{"compound": "Mo4AlSn", "space_group": "#97", "method": "HSE06", "formation energy [eV/atom]": 0.3}
{"compound": "1T-Sc2CCl2", "space_group": "P-3m1", "method": "LDA+U", "volume [Å³/atom]": 17}
{"compound": "La2Ir3CuGa4", "space_group": "#115", "system": "(110) in-plane biaxial strain of +1%", "method": "r²SCAN+SOC", "calculated band gap [eV]": 0.0}
{"compound": "Hf2NbAl", "space_group": "#63", "method": "r²SCAN", "elastic Debye temperature [K]": 277.0}
{"compound": "HfRh", "space_group": "#123", "system": "same cell size and shape as TiRh", "measured": "unstrained HfRh (phase not stated): Debye temperature 270 K (calorimetric, annealed 3 h at 1600 C)", "method": "HSE06", "elastic Debye temperature [K]": 300.3}
{"compound": "TaPt6Sb", "space_group": "#123", "method": "MACE-MPA-0 (machine-learned potential)", "remark": "without LO-TO splitting", "highest zone-center phonon [cm-1]": 157}
{"compound": "V5W3Pd4", "space_group": "I4mm", "system": "I4mm order with 33% unlike pairs", "method": "HISS", "calculated band gap [eV]": 0.0}
{"compound": "tetragonal CaTiO3 perovskite", "system": "under uniaxial strain of -2.25% in the [001] direction, other dimensions fixed", "method": "r²SCAN", "remark": "doubtful", "electron effective mass [m_e]": 0.79}
{"compound": "Mg4GaSn5", "space_group": "#123", "method": "PBEsol", "volume [Å³/atom]": 23}
{"compound": "EuHCl", "space_group": "#129", "system": "+1% strain applied along the [110] axis", "method": "HSE06", "calculated band gap [eV]": 2.0}
{"compound": "SrPtF6", "space_group": "#225", "method": "HSE06", "calculated smallest direct gap [eV]": 4.923}
{"compound": "Ag3Rh3Ir6Al4", "space_group": "#8", "method": "r²SCAN", "density of states within about 0.4 eV of the Fermi level [states/eV per atom]": 0.809}
{"compound": "Cu7PtAu", "space_group": "#44", "system": "(100) in-plane biaxial strain of +2.4%", "method": "EAM (force field)", "energy relative to the unstrained cell [meV/atom]": 6.666, "mean in-plane stress, positive in tension [GPa]": 3.477}
{"compound": "K3NbSe2Te2", "space_group": "#42", "method": "HSE06", "calculated smallest direct gap [eV]": 1.999, "hole mass (harmonic mean over directions) [m_e]": 0.765}
{"compound": "Ba3La6CoCu2", "space_group": "#162", "system": "P-31m site ordering, fraction of unlike pairs = 33%", "method": "r²SCAN+rVV10", "calculated band gap [eV]": 0.0}
{"compound": "ordered AgSn1.5Ge0.5As3", "space_group": "#1", "method": "r²SCAN", "formation energy [eV/atom]": 0.0}
{"compound": "VCrN", "space_group": "#162", "method": "mBEEF", "density of states within about 0.4 eV of the Fermi level [states/eV per atom]": 0.879}
{"compound": "Mn4CuTe8", "space_group": "#216", "method": "LDA", "density of states within about 0.4 eV of the Fermi level [states/eV per atom]": 0.727, "spin polarisation near the Fermi level [%]": -0.61, "largest spin moment on one atom [μB]": 3.157}
{"compound": "MgCdY6Zn4", "space_group": "#123", "method": "MACE-MPA-0 (machine-learned potential)", "volume [Å³/atom]": 24}
{"compound": "ScOs2Ge2", "space_group": "#139", "method": "HSE06", "density of states within about 0.2 eV of the Fermi level [states/eV per atom]": 0.448}
{"compound": "Sr2HgPBi", "space_group": "P21/m", "method": "HISS", "volume [Å³/atom]": 33}
{"compound": "Cs3PSeS2", "space_group": "#8", "system": "Cm site ordering, fraction of unlike pairs = 33%", "method": "r²SCAN", "formation energy [eV/atom]": -1.1}
{"compound": "Fe5PtNi2", "space_group": "#139", "method": "HSE06", "density of states within about 0.2 eV of the Fermi level [states/eV per atom]": 0.397, "spin polarisation near the Fermi level [%]": -49.22, "largest spin moment on one atom [μB]": 3.406}
{"compound": "TiMo4In", "space_group": "#216", "method": "r²SCAN+rVV10", "density of states within about 0.2 eV of the Fermi level [states/eV per atom]": 0.812}
{"compound": "Sr2Ti3O8", "space_group": "#12", "method": "G0W0+BSE", "binding energy of the lowest direct exciton [eV]": 0.998, "energy of the lowest bright exciton [eV]": 4.072, "refractive index at 589 nm with excitons": 2.134}
{"compound": "C2H6O2S", "space_group": "#63", "measured": "volume 9.22 Å³/atom (4 K, diffraction)", "method": "HSE06+D3", "remark": "doubtful: two programs disagree under rVV10", "volume [Å³/atom]": 9}
{"compound": "SrCF", "space_group": "#12", "method": "HSE06", "elastic Debye temperature [K]": 281.1}
{"compound": "LiLa2AgO2S2", "space_group": "#115", "method": "SevenNet-l3i5 (machine-learned potential)", "lowest optical phonon at the zone centre (negative if imaginary) [cm⁻¹]": 46.57}
{"compound": "SrCaFeN2", "space_group": "#12", "method": "PBEsol", "remark": "not the ground state", "formation energy [eV/atom]": -0.8}
{"compound": "HfTaCN", "space_group": "#156", "system": "same cell size and shape as HfMoCN", "method": "r²SCAN", "density of states within about 0.2 eV of the Fermi level [states/eV per atom]": 0.401}
{"compound": "CuClI", "space_group": "P-1", "system": "P-1 order with 62% unlike pairs", "method": "PBEsol", "formation energy [eV/atom]": -0.4}
{"compound": "HgZn4S5", "space_group": "I-4", "method": "PET-OMat-S+D3(BJ) (machine-learned potential)", "formation energy [eV/atom]": -0.7}